Simulation summary

formula; space group; system; method; remark; result; measured
D8m pentavanadium trisilicide; -; -; HSE06+D3; -; formation energy -0.77 eV/atom; formation enthalpy -400 kJ/mol (298 K)
CeNiC₂ (cerium nickel carbide); No. 38; -; r²SCAN+D3; -; "isotropic shear modulus 88.2 GPa; isotropic Young's modulus 220 GPa; isotropic Poisson's ratio 0.247; elastic constant C11 198 GPa; elastic constant C12 69.5 GPa; elastic constant C13 81.7 GPa"; -
tetragonal magnesium fluoride; -; -; MS2; -; "lattice constant a 4.619 Å; lattice constant c 3.045 Å"; a = 4.62, c = 3.05 Å (rutile)
cochromite (cobalt chromite); -; -; RPBE; -; formation energy -1.55 eV/atom; formation enthalpy -1430 kJ/mol (298 K, thermochemical tables)
CsYTe3O8; R-3; -; vdW-DF3-opt2; -; volume 17.2 Å³/atom; volume 17.48 Å³/atom (298 K, diffraction)
RbSb (rubidium antimonide); No. 19; -; r2SCAN; -; "lattice constant a 7.263 Å; lattice constant b 7.412 Å; lattice constant c 12.919 Å"; a = 7.197, b = 7.315, c = 12.815 Å (diffraction, on the paper's own axes)
monoclinic tungsten trioxide; No. 14; -; vdW-DF2; it relaxed far from the starting structure; formation energy -2.50 eV/atom; formation enthalpy -201.45 kcal/mol (298 K, yellow form)
chalcopyrite cadmium tin arsenide; -; structure from HSE06 relaxation; QSGW; -; computed band gap 0.27 eV; band gap 0.22 eV (polycrystal, 98% dense, thermal activation of high-temperature resistivity)
Li₃NiCoMnO₆; No. 5; -; vdW-DF-cx; -; "lattice constant a 4.949 Å; lattice constant b 8.569 Å; lattice constant c 4.992 Å; cell angle β 109.40 degrees"; -
TlSe-type thallium monosulfide; -; -; PBE+D3; -; "lattice constant a 7.771 Å; lattice constant c 6.876 Å"; a = 7.79, c = 6.79 Å (tetragonal)
Cd₄As₂Br₃; No. 205; -; rVV10; -; volume 29.4 Å³/atom; volume 27.95 Å³/atom (150 K, diffraction)
strontium chromate; No. 14; -; optB88-vdW; -; formation energy -2.67 eV/atom; formation enthalpy -1435 kJ/mol (monoclinic)
CeCu₂Si₂ (cerium copper silicide); No. 139; -; r²SCANh; -; spin moment of Ce 0.95 μB; ordered moment 0.1 μB (ThCr2Si2 type, for Ce, incommensurate spin-density-wave order, neutron diffraction)
Rh₂FeSn intermetallic; No. 139; -; PBEsol; -; net magnetic moment 0.95 μB/atom; saturation moment per atom 0.925 μB (tetragonally distorted Heusler, 4.2 K)
Mn3B4; Immm; -; LDA; -; "lattice constant a 2.905 Å; lattice constant b 2.891 Å; lattice constant c 12.452 Å"; a = 2.96, b = 3.032, c = 12.86 Å (diffraction, on the paper's own axes)
antimony telluroiodide; No. 12; cell and ions relaxed in r2SCAN+rVV10; DD-r²SCANH with spin-orbit coupling; -; computed band gap 1.15 eV; SbTeI (phase not stated): optical gap 1.28 eV (in the basal plane, E perpendicular to c)
CaB3O3(OH)5·4H2O; P21/c; -; vdW-DF3-opt2; it relaxed far from the starting structure; "lattice constant a 8.319 Å; lattice constant b 11.323 Å; lattice constant c 10.888 Å; cell angle β 113.30 degrees"; -
C15 ZrV2; Fd-3m; -; rVV10; -; volume 16.8 Å³/atom; volume 17.23 Å³/atom (diffraction)
Y₂Mo₄O₁₅ (yttrium molybdenum oxide); No. 14; -; PBE; -; computed band gap 3.33 eV; optical gap 3.5 eV (roughly, from a Tauc plot for an indirect gap, at an unstated temperature, by diffuse reflectance, on a powder)
C15 ZrMo₂; No. 227; -; B3LYP; -; "isotropic shear modulus 55.2 GPa; isotropic Young's modulus 151 GPa; isotropic Poisson's ratio 0.370; elastic constant C11 252 GPa; elastic constant C12 164 GPa; elastic constant C13 164 GPa"; shear modulus 66.1 GPa (longitudinal and transverse sound velocities)
Ba₂CuTeO₆; No. 12; -; r²SCAN+U; "the highest of several in any direction; with HSE06's ε∞"; LO phonon at Γ 736 cm⁻¹; -
A15 trimolybdenum silicide; No. 223; -; HSE06+D3; -; lattice constant a 4.796 Å; a = 4.9 Å (A15)
CuAl2O4; Fd-3m; -; HSE06+D3; -; formation energy -2.45 eV/atom; formation enthalpy -1823 kJ/mol, or -2.6984 eV/atom (298 K)
Zr₂Co intermetallic; No. 140; -; r²SCAN+D4; -; "spin moment of Zr 0.00 μB; spin moment of Co 0.84 μB"; -
half-Heusler LiCdP; No. 216; -; r²SCAN+D3; -; formation energy -0.58 eV/atom; -
RuGa2; Fddd; -; OFR2; -; volume 13.9 Å³/atom; -
åkermanite (dicalcium magnesium disilicate); -; -; LDA; -; bulk modulus 102 GPa; bulk modulus 93.5 GPa (powder, synchrotron X-ray diffraction)
α-SnO; P4/nmm; -; BLYP; it relaxed far from the starting structure; "lattice constant a 3.917 Å; lattice constant c 12.203 Å"; a = 3.81 Å (tP4)
gadolinium iron borate; No. 155; -; BLYP; -; "isotropic shear modulus 50.0 GPa; isotropic Young's modulus 135 GPa; isotropic Poisson's ratio 0.347; elastic constant C11 272 GPa; elastic constant C12 154 GPa; elastic constant C13 85.0 GPa"; -
orthorhombic vanadium pentoxide; No. 59; -; RPBE; it relaxed far from the starting structure; volume 17.8 Å³/atom; volume 12.91 Å³/atom (diffraction)
potassium metasilicate; No. 14; -; vdW-DF3-opt2; -; "lattice constant a 6.251 Å; lattice constant b 12.725 Å; lattice constant c 15.693 Å; cell angle β 107.38 degrees"; -
CuSiO₃·H₂O; No. 148; -; revPBE+D3; -; volume 10.1 Å³/atom; volume 9.34 Å³/atom (diffraction)